Na₈Sr₃MgNi₄F₂₄ in P1, element: Na by r²SCAN → average binding energy of the Na atoms 5.01 eV/atom, average open-circuit voltage (OCV) for full sodium removal 5.01 V, volume change upon sodium uptake relative to the sodium-free structure 14.5 %, decomposition energy after full sodium extraction (negative if stable) 70 meV per atom, specific energy as a positive electrode material in sodium cells 924 Wh/kg
BaLa₂FeS₅ in I4/mcm by GGA-PBE → magnetization M 0.0 μB/atom
perovskite CaRhO₃ by r²SCAN → maximum local moment m_max 0.50 μ_B, saturation magnetization 0.21 T, unsigned degree of spin polarisation at E_F 100 %
TlAgS2 in Pna21 by r²SCAN+rVV10 → theoretical band gap E_g 0.0 eV [observed: TlAgS2 (phase not stated): band gap = 1.1 eV]
Ni(ClO₄)₂ in R3̄ by r²SCAN+rVV10 (remark: the magnetic order is undecided) → maximum local moment m_max 1.69 μ_B, saturation magnetization 0.17 T, energy change from FM to the most stable non-FM ordering 0.0 meV per magnetic atom
KYHgSn in F-43m by r²SCAN → E_form -0.4 eV/atom
NiMnI₂ in R3m by r²SCAN+rVV10 → E_form -0.3 eV/atom
Mn₃CrO₈ in P3̄m1 by r²SCAN+rVV10 → volume 9 A^3/atom
Li₂SiAs₂ in Cc by r²SCAN → volume 19 A^3/atom
orthorhombic TiNiSi(201) surface in Pnma, no spin by r²SCAN → workfunction 4.2 eV
SrVReO₆ in P4/nmm by the learned potential PET-OMATPES, at its own relaxed structure and not DFT's → V_0 (MLIP-relaxed structure) 12.31 A^3/atom, MLIP formation energy (MLIP-relaxed structures) -2.400 eV/atom, MLIP energy above competing phases (MLIP-relaxed structures) 37 meV per atom
Hf₂GeO₆ in P321 by HSE06 → theoretical band gap E_g 5.4 eV
LaO(OH) in P2₁/m by r²SCAN → magnetization M 0.0 μB/atom
Tl₂O in P4₂/nmc by r²SCAN+rVV10 → volume 25 A^3/atom [observed: Tl2O (R-3m): volume = 22.51 Å³/atom (diffraction)]
Au3Cd3Ga in R-3c, no spin by r²SCAN → E_form -0.1 eV/atom
B2 YRh in Pm-3m by GGA-PBE → volume 20 A^3/atom [observed: volume = 19.77 Å³/atom (diffraction)]